formula & space group & system & functional & remark & result & observed \\
\hline
half-Heusler DyNiSb & - & - & r²SCAN0 & 4f levels left out & calculated Eg 1.12 eV & band gap = 0.13 eV (quoted experiment) \\
rutile zinc fluoride & #136 & - & BLYP & - & ε∞ 2.55 & - \\
chalcopyrite silver aluminium sulfide & #122 & - & hybrid DFT (HSE06) & - & lattice constant a 5.738 Å; cell parameter along the c axis 10.399 Å & a = 5.707, c = 10.28 Å (chalcopyrite, 298 K) \\
rutile MnF2 & P42/mnm & - & MS2 & - & calculated Eg 2.41 eV & band gap = 9.0 eV (rutile) \\
spinel CdCr2S4 & Fd-3m & - & SCAN & - & cell volume per atom 19.3 Å³ per atom & volume = 19.05 Å³/atom (diffraction) \\
magnesium ferrite & #74 & - & DFT (PBEsol) & the same as without the splitting, since it is a metal in PBEsol & maximum phonon frequency at Γ with the non-analytical term correction 626 cm^-1 & - \\
Cu2MnAl Heusler alloy & #225 & - & vdW-DF2 & - & enthalpy of formation -0.11 eV/atom & - \\
Ti2Ga & #194 & - & OFR2 & - & enthalpy of formation -0.43 eV/atom & formation enthalpy = -117 kJ/mol (give or take 0.015, by high-temperature direct synthesis calorimetry) \\
K2Mn(SO4)2·2H2O & P-1 & - & r²SCANh & - & calculated direct band gap 5.55 eV & - \\
CdCl2 & R-3m & - & B3LYP & it relaxed far from the starting structure; without LO-TO splitting & highest Γ-point phonon frequency 209 cm^-1 & - \\
B2 CuZn & - & - & DFT-LDA & - & single-crystal elastic constant C33 163 GPa; single-crystal elastic constant C44 105 GPa; single-crystal elastic constant C66 105 GPa & C44 = 82.4 GPa (298 K, adiabatic) \\
Na2MnGe2Se6 & I4/mcm & - & DFT (PBE) & - & enthalpy of formation -0.57 eV/atom & - \\
magnesium orthoborate & #58 & - & r²SCAN0 & - & lattice constant a 4.472 Å; unit-cell parameter b 5.355 Å; cell parameter along the c axis 8.361 Å & a = 4.497, b = 5.398, c = 8.416 Å (diffraction, on the paper's own axes) \\
skutterudite cobalt triantimonide & - & - & PET-OMAD, Reuss's bound at 300 K, on a structure that the potential relaxed and DFT didn't & - & bulk elastic modulus 86 GPa & bulk modulus = 93 GPa (skutterudite) \\
LaSbS2Br2 & #14 & - & LAK & - & cell volume per atom 30.6 Å³ per atom & volume = 28.48 Å³/atom (diffraction) \\
LiCu3TiS4 & #215 & - & B3LYP & - & calculated direct band gap 3.35 eV & - \\
CsYZnSe3 & Cmcm & on the r2SCAN+rVV10 structure & G0W0@PBE & - & calculated direct band gap 3.59 eV & band gap = 2.29 eV (orthorhombic, single crystal, (001) face) \\
C14 YOs2 & #194 & - & BEEF-vdW, with its ensemble's spread & - & enthalpy of formation -0.30 eV/atom & formation enthalpy = -74.4 kJ/mol (powder, direct synthesis calorimetry at 1473 K) \\
Mn3Sn & #194 & - & BEEF-vdW & - & magnetization M 0.60 μB/atom & - \\
AgAlTe2 & I-42d & - & vdW-DF3-opt2 & - & enthalpy of formation -0.31 eV/atom & - \\
delafossite CuFeO2 & R-3m & - & AM05 & without LO-TO splitting & highest Γ-point phonon frequency 673 cm^-1 & highest zone-centre phonon = 692 cm⁻¹ (delafossite 3R rhombohedral, single crystal, 300 K, polarized micro-Raman) \\
rock-salt TiN & Fm-3m & - & revPBE & - & magnetization M 0.00 μB/atom & - \\
α-cerium dicarbide & - & - & revPBE & - & cell volume per atom 15.3 Å³ per atom & volume = 16.21 Å³/atom (diffraction) \\
alpha-Fe2O3 & R-3c & - & B3LYP & - & m_spin(Fe) 3.85 μ_B & ordered moment = 4.9 μB (α, for Fe, 4.2 K) \\